Computed values

Crystal, Symmetry, Case, Theory, Remark, low-frequency dielectric constant, measured
MgZn3F8, Immm, -, DFT-PBEsol, -, 7.4, -
A-type yttrium oxide, "P-3m1, #164", +2.4% biaxial strain in the (0001) plane, DFT-PBEsol, -, 21.6, Y2O3 (Ia-3): static permittivity 15 (gate dielectric)
Be1 Mg3 Te4, "Cm, #8", -1% uniaxial strain along [010], DFT (r2SCAN), -, 7.9, -
LuInAl2O6, P-3m1, -, DFT-PBEsol, -, 12.5, -
Br1 F2 Na1, "P63/mmc, #194", at 4 GPa, DFT-PBEsol, doubtful, 5.4, -
Ga1 I5 Na4, "I4/m, #87", -, DFT-PBEsol, -, 11.1, -
Cu3 S2 Ta1 Te2, "Cmm2, #35", -, DFT (r2SCAN), -, 7.5, -
ordered Rb2S0.5Se0.5, "P4/mmm, #123", +0.5% biaxial strain in the (001) plane, GAM, -, 6.4, -
gallium monoxide, "Immm, #71", -, DFT (r2SCAN), -, 15.1, -
LiHfIrSn, F-43m, -, DFT-PBEsol, -, 26.2, -
2H-YCuO2, P63/mmc, +0.8% uniaxial strain along [0001], DFT (r2SCAN), -, 10.3, -
zinc tungstate, "I41/a, #88", -, DFT-PBEsol, -, 29.5, ZnWO4 (P2/c): static permittivity 15 (microwave permittivity)